DFT results

SevenNet-0 (machine-learned potential) predicts that CdZnSn2O6 (R3) (+0.5% biaxial strain in the (0001) plane) has an atomic volume of 12.8 Å^3/atom.
PBEsol predicts that ordered Si₀.₅Ge₀.₅ (No. 194) has an E_f of 0.27 eV/atom.
HSE06@PBE gives CdSbS₂Br (No. 12) a calculated minimum direct band gap of 2.325 eV.
AM05 predicts that MoPtMn₂ (No. 216) has an average DOS within approximately ±0.2 eV of the Fermi level of 1.141 states/eV per atom, a mean Fermi velocity ⟨vF⟩ of 2.412 10⁵ m/s, a spin polarisation near the Fermi level of -9.95 % and a max. atomic spin moment ms of 3.119 Bohr magnetons.
PBE+U gives KMn₂Se₂O₁₀ (No. 12) an atomic volume of 15.4 Å^3/atom.
PET-MAD-S 1.6+D3(BJ) (machine-learned potential) predicts that PbZnTe₂ (No. 115) has a frequency of the lowest Γ-point optical mode (negative values denote imaginary frequencies) of 27.68 cm^-1.
r2SCAN+D3(BJ)-ATM gives fluorite-type strontium chloride (No. 225) (+2% (001) biaxial strain, out-of-plane dimension fixed) a calculated minimum direct band gap of 5.917 eV. Measurements on unstrained SrCl2 (Fm-3m) find a band gap of 7.5 eV (Cl K and L2).
optB88-vdW gives MoTiS4 (P-3m1) an average DOS within approximately ±0.4 eV of the Fermi level of 0.197 states/eV per atom.
PBE+D3(BJ) gives CuInI₄ (No. 10) an a of 6.646 Å, a b-axis lattice constant of 4.121 Å, a cell length c of 7.090 Å, a crystallographic density Dx of 5.866 g/cm^3, an average nearest-neighbor distance of 2.864 Å and a cell angle beta (conventional cell) of 90.38 degrees.
PBE gives Ni₃InBi (No. 187) an E_f of 0.06 eV/atom.
PBE+U predicts that V2SeO6 (P42/mnm) has an a of 4.586 Å and a cell length c of 9.242 Å.
r2SCAN predicts that C15 Au₂Pb has a frequency of the lowest Γ-point optical mode (negative values denote imaginary frequencies) of -25.00 cm^-1.
LDA predicts that Zn₃SSe₂ (No. 156) ([1-100] axis strained uniaxially by +0.5%) has an orientationally averaged effective hole mass (harmonic average) of 0.246 m_0, a strain energy Es of 0.147 meV per atom and a uniaxial normal stress (compression negative) of 0.455 GPa.
PBEsol predicts that GeSi₂N₄ (No. 11) (under biaxial strain of -2% in the (001) plane) has a direction-averaged in-plane stress σip (positive for tension) of -8.662 GPa.
PBEsol gives tausonite (STO) (pressure: 4.5 GPa) a bulk modulus B of 206 GPa. When SrTiO3 (cubic perovskite, Pm-3m) at ambient pressure is measured, the bulk modulus is 173.3 GPa.
r2SCAN predicts that Nb2CN (C2/m) has an E_f of -0.97 eV/atom.
PBEsol predicts that zinc-blende gallium antimonide has a shear modulus (VRH average) of 30.86 GPa, a VRH Young's modulus of 77.17 GPa, a single-crystal elastic constant C11 of 80.66 GPa, a single-crystal elastic constant C12 of 37.00 GPa, a single-crystal elastic constant C44 of 38.91 GPa and a Voigt-Reuss-Hill Poisson ratio ν_VRH of 0.251. In experiments on GaSb (F-43m), the shear modulus is 34.2 GPa (isotropic average of measured elastic constants), the Young's modulus is 76 GPa (cubic, 298 K), the C11 is 88.5 GPa (ZnS type, single crystal, adiabatic), the C12 is 40.4 GPa (cubic, 298 K), the C44 is 43.3 GPa (zincblende, single crystal) and the Poisson's ratio is 0.31 (zincblende).
RPBE predicts that NaSnN (P63mc) has a single-crystal elastic constant C33 of 76.74 GPa, a single-crystal elastic constant C44 of 11.85 GPa, a Voigt-Reuss-Hill Poisson ratio ν_VRH of 0.250, a longitudinal wave velocity of the polycrystalline aggregate of 4.250 km s⁻¹, a shear sound speed (polycrystalline) of 2.454 km s⁻¹ and a Debye characteristic temperature from elastic data of 303.8 K.
PBEsol gives HfGe₂Si₃N₈ (No. 5) (under biaxial strain of -1% in the (001) plane) a strain energy Es of 2.731 meV per atom and a direction-averaged in-plane stress σip (positive for tension) of -3.954 GPa.
PBEsol predicts that Al2PBi (P3m1) (+2.4% biaxial strain in the (11-20) plane) has an a of 4.219 Å, a cell length c of 21.07 Å, a crystallographic density Dx of 4.602 g/cm^3, an average nearest-neighbor distance of 2.506 Å, a shortest P–neighbor distance in the first coordination shell of 2.395 Å and a longest P bond length in the first coordination shell of 2.543 Å.
PBEsol gives LiRhO₂ (No. 166) a crystallographic density Dx of 5.061 g/cm^3, an average nearest-neighbor distance of 1.835 Å, an a of 3.148 Å, a cell length c of 16.27 Å and an average distance from the Li site to its 2 nearest neighbors of 1.764 Å.
PBEsol gives Zr₃Nb₂WN₆ (No. 65) an atomic volume of 11.0 Å^3/atom.
PBE predicts that indium (In) (No. 12) has a smallest separation between any indium atom and another atom of 3.128 Å.
PBE gives TiMo₂Si₂C₅ (No. 160) ([1-100] axis strained uniaxially by +4.5%) an average DOS within approximately ±0.2 eV of the Fermi level of 0.407 states/eV per atom, a strain energy Es of 17.56 meV per atom and a uniaxial normal stress (compression negative) of 10.60 GPa.
PBEsol gives TiPb₃O₆ (No. 123) (remark: doubtful: the gap is so narrow that the bands may be inverted) an electron band mass of 0.22 m_0.
r2SCAN gives Ta₃Ti₂C₅ (No. 12) (uniaxial ε_[010] = +1.5%, ε⊥ = 0) an average DOS within approximately ±0.2 eV of the Fermi level of 0.288 states/eV per atom, a strain energy Es of 4.755 meV per atom and a uniaxial normal stress (compression negative) of 9.480 GPa.
RPBE gives Ga3AlSb4 (R3m) (+2% uniaxial strain along [0001]) an atomic volume of 31.8 Å^3/atom.
PBE+D3(BJ) gives 1T-HfSe2 (P-3m1) (-2% biaxial strain in the (0001) plane) a strain energy Es of 9.833 meV per atom and a direction-averaged in-plane stress σip (positive for tension) of -2.953 GPa.
PBEsol gives MgZn2Te3 (P3m1) a calculated VBM–CBM gap of 1.33 eV.
SCAN predicts that RbAg₄In₆ (No. 187) (remark: doubtful: it includes the strain energy of another functional's geometry) has an E_f of -0.13 eV/atom.
HSE06 predicts that Sc₂InAlN₄ (No. 123) ([001] axis strained uniaxially by -1.5%) has a calculated minimum direct band gap of 2.004 eV.
PBE0@PBE gives PtPdS₄ (No. 14) a calculated minimum direct band gap of 2.587 eV.